Calculated properties

Q: What does DFT (r2SCAN) give for Al9Cu2Y3 (Immm)?
A: The magnetization M is 0.00 μ_B/atom.

Task: estimate the DFT (r2SCAN) result for Rh15Ni48Y (P-6m2).
Answer: magnetization M 0.81 μ_B/atom

Task: estimate the DFT (r2SCAN) result for Nd7CO10 (P-1) (remark: 4f moments left out).
Answer: magnetization M 0.00 μ_B/atom

Q: What does DFT (r2SCAN) give for AlBeCuO3 (R-3m)?
A: The magnetization M is 0.00 μ_B/atom.

Task: estimate the hybrid DFT (HSE06) result for Ta2Zn4O9 (P-3c1).
Answer: magnetization M 0.00 μ_B/atom

Q: What does r²SCAN+rVV10 give for Sb3AsS6 (Pmc2_1)?
A: The magnetization M is 0.00 μ_B/atom.

Task: estimate the hybrid DFT (HSE06) result for Ag2BiBr2F3 (P-1).
Answer: magnetization M 0.00 μ_B/atom

Task: estimate the rev-vdW-DF2 result for MoTaSe (P4/nmm).
Answer: magnetization M 0.00 μ_B/atom

Q: What does DFT (r2SCAN) give for Hf2Sc3NaN6 (P-3m1)?
A: The magnetization M is 0.00 μ_B/atom.

Q: What does r²SCAN+rVV10 give for In3Sc8Ca3S16 (R-3m)?
A: The magnetization M is 0.00 μ_B/atom.

Task: estimate the r²SCAN+rVV10 result for Li3AuO (Pm-3m).
Answer: magnetization M 0.00 μ_B/atom

Task: estimate the r²SCAN+U result for Sc2MnMgLi2O6 (Fddd).
Answer: magnetization M 0.00 μ_B/atom

Q: What does DFT (r2SCAN) give for Pt28Ni9 (R-3) (remark: the magnetic order is undecided)?
A: The magnetization M is 0.33 μ_B/atom.

Q: What does DFT (r2SCAN) give for Ba3Pt2O7 (Cc) (remark: the magnetic order is undecided)?
A: The magnetization M is 0.08 μ_B/atom.

Q: What does DFT (r2SCAN) give for CdHPO3 (R-3)?
A: The magnetization M is 0.00 μ_B/atom.

Task: estimate the DFT (r2SCAN) result for GaZn3Ni12N3 (R-3m) (remark: the magnetic order is undecided).
Answer: magnetization M 0.00 μ_B/atom

Q: What does DFT (r2SCAN) give for Ni4KAs2 (R-3m)?
A: The magnetization M is 0.00 μ_B/atom.

Q: What does DFT (PBEsol) give for LaC6 (P6_3/mmc)?
A: The magnetization M is 0.00 μ_B/atom.

Q: What does DFT (r2SCAN) give for In2Y4Se7 (P2_1/m)?
A: The magnetization M is 0.00 μ_B/atom.

Q: What does r²SCAN+rVV10 give for La2Ga2Te (R-3m)?
A: The magnetization M is 0.00 μ_B/atom.

Task: estimate the r²SCANh result for Zn16Mg7SrN16 (P-3m1).
Answer: magnetization M 0.00 μ_B/atom

Q: What does DFT (r2SCAN) give for La2GaAlN4 (I-4)?
A: The magnetization M is 0.00 μ_B/atom.

Q: What does DFT (r2SCAN) give for WNb2Si2 (P4/mbm)?
A: The magnetization M is 0.00 μ_B/atom.

Task: estimate the r²SCAN+rVV10 result for AlInSi2Se6 (I4/mcm).
Answer: magnetization M 0.00 μ_B/atom

Q: What does DFT (r2SCAN) give for HgPd5 (Cm) (remark: the magnetic order is undecided)?
A: The magnetization M is 0.16 μ_B/atom.

Task: estimate the hybrid DFT (HSE06) result for AlGa3N4 (Amm2).
Answer: magnetization M 0.00 μ_B/atom

Task: estimate the hybrid DFT (HSE06) result for MnLaSi (Pnma) (remark: the magnetic order is undecided).
Answer: magnetization M 0.00 μ_B/atom
As measured, MnLaSi (PbFCl type, P4/nmm) has a saturation moment per atom of 0.08 μB.

Q: What does DFT (r2SCAN) give for Mg16Ca7LiF48 (C2) (remark: the magnetic order is undecided)?
A: The magnetization M is 0.01 μ_B/atom.

Q: What does DFT (r2SCAN) give for NiCs2As2 (Cmcm)?
A: The magnetization M is 0.00 μ_B/atom.

Q: What does DFT (r2SCAN) give for RuCaLi2Si (P4/nmm)?
A: The magnetization M is 0.00 μ_B/atom.

Q: What does DFT (r2SCAN) give for TiAl3-type Pt3V?
A: The magnetization M is 0.00 μ_B/atom.
Experiment gives it a saturation moment per atom of 0.025 μB (4.2 K, high-field magnetization to 150 kOe).

Task: estimate the DFT (r2SCAN) result for AlSi6 (P-3m1).
Answer: magnetization M 0.00 μ_B/atom